DFT results

crystal; symmetry; case; theory; calculated band gap [eV]; experiment
hexagonal rhodium germanide (11-20); #186; film 3.7 angstroms in thickness; GGA-PBE; 0.00; bulk RhGe (P213): band gap 0 eV (metallic, no gap)
monoclinic Ga4SeS3; #8; free-standing 2D crystal, layer count 2; HSE03; 2.65; -
monoclinic Ge2TeSe; #6; -; PBE0@PBE; 1.08; -
orthorhombic IrNiSi2 (010); #26; film 11.9 angstroms in thickness; r²SCAN; 0.00; -